Calculated properties

When tetragonal Al2RuIr2MnZr2 [P-4m2] is calculated with MACE-MPA-0 (machine-learned potential), the elastic constant C44 is 102.2 GPa, the Poisson's ratio (Hill average) is 0.315, the longitudinal speed of sound in a polycrystal is 5.293 km/s, the transverse speed of sound in a polycrystal is 2.751 km/s and the elastic Debye temperature is 365.9 K.

When C20H16Br4FeS8Se8 [P-1] (-0.5% uniaxial strain along [010]) is calculated with rVV10, the volume is 15.6 Å³/atom.

We ran OFR2 on orthorhombic titanium niobium silicide (Ti3NbSi2) [Cmmm] (remark: doubtful: it includes the strain energy of another functional's geometry) and found that its formation energy is -0.67 eV/atom.

When trigonal niobium chromium aluminum carbide (NbCr3Al2C2) [P3m1] (-1% biaxial strain in the (0001) plane) is calculated with DFT-HSE06, the volume is 11.5 Å³/atom.

When Lu2Ni8ZnAu [P-4m2] is calculated with DFT-r2SCAN, the formation energy is -0.39 eV/atom.

We ran DFT-PBEsol on orthorhombic radium strontium palladium oxide (RaSr2PdO5) [Immm] (-0.8% uniaxial strain along [010]) and found that its density of states within about 0.2 eV of the Fermi level is 0.437 states/eV per atom, its energy relative to the unstrained cell is 0.578 meV/atom and its uniaxial stress, positive in tension is -1.330 GPa.

We ran DFT (LDA) on tetragonal Ni-Cu-Al compound NiCuAl2 [P4/mmm] (+2% biaxial strain in the (001) plane) and found that its density of states within about 0.2 eV of the Fermi level is 0.235 states/eV per atom, its mean Fermi velocity is 9.236 10⁵ m/s, its energy relative to the unstrained cell is 4.793 meV/atom and its mean in-plane stress, positive in tension is 3.709 GPa.

We ran DFT-PBEsol on tetragonal Mn2Sr2OSe2F2 [I4/mmm] (spins ferromagnetic) and found that its net magnetic moment is 0.94 μB/atom.

When tetragonal Ta-Mo compound Ta7Mo [P4/mmm] (-1% biaxial strain in the (001) plane) is calculated with PBEsol+DMFT, the largest lasting moment of a d shell in the paramagnet is 0.115 μB, the largest instantaneous moment of a d shell is 1.739 μB and the mass enhancement of the quasiparticles is 1.012.

We ran OFR2 on NbW3S3Se5 [P3m1] (at 2 GPa) and found that its density of states within about 0.4 eV of the Fermi level is 0.228 states/eV per atom.

We ran DFT-PBEsol on orthorhombic CoFeCrYC [Pmmm] (-4.5% biaxial strain in the (001) plane) and found that its density of states within about 0.2 eV of the Fermi level is 0.834 states/eV per atom, its spin polarisation near the Fermi level is -21.44 %, its largest spin moment on one atom is 1.038 μB, its energy relative to the unstrained cell is 65.15 meV/atom and its mean in-plane stress, positive in tension is -21.67 GPa.

When Cr3Sn [Pm-3n] is calculated with DFT-r2SCAN, the Poisson's ratio (Hill average) is 0.299, the longitudinal speed of sound in a polycrystal is 6.407 km/s, the transverse speed of sound in a polycrystal is 3.432 km/s and the elastic Debye temperature is 479.9 K.

When trigonal Y-Rh-In compound Y2Rh4In3 [P-3m1] is calculated with PET-OMat-S (machine-learned potential), the volume is 19.1 Å³/atom.

When Pt7Cu [Fm-3m] (at 5 GPa) is calculated with DFT-PBEsol, the volume is 14.4 Å³/atom. Measurements on Pt7Cu (Fm-3m) at ambient pressure find a volume of 14.77 Å³/atom (diffraction).

When triclinic YBaLiICl5 [P1] is calculated with DFT-r2SCAN, the volume is 30.8 Å³/atom.

We ran DFT-r2SCAN on trigonal Mn3Sn3Se2Te4 [P3m1] and found that its net magnetic moment is 1.19 μB/atom.